Calculated properties

KCNS [Pbcm] by r2SCAN => lattice parameter a 6.693 Å, b lattice parameter 6.658 Å, lattice parameter c 7.500 Å, density ρ 1.931 g/cm³, mean nearest-neighbour distance 1.737 Å, shortest interatomic distance 1.186 Å; vs measured: a = 6.66, b = 6.635, c = 7.58 Å (diffraction, on the paper's own axes), density 1.88 g/cm³ (298 K)
HfMnAs$_{2}$ [P-3m1, no. 164], substitutional Sb impurity at the As site (Sb$_\text{As}$) (next to 3 Hf and 3 Mn), on 1 of 16 sublattice sites by r2SCAN => lattice parameter a 3.779 Å, lattice parameter c 12.45 Å, ⟨d$_{NN}$⟩ (dopant site, 6-fold coordination) 2.804 Å, change in average atomic volume 1.350 %